Simulation summary

r2SCAN+rVV10 run on LaZrNO2 (space group Pmma, no. 51) finished: calculated smallest direct gap = 1.711 eV [measured: LaZrNO2 (Pnma): band gap = 2.8 eV]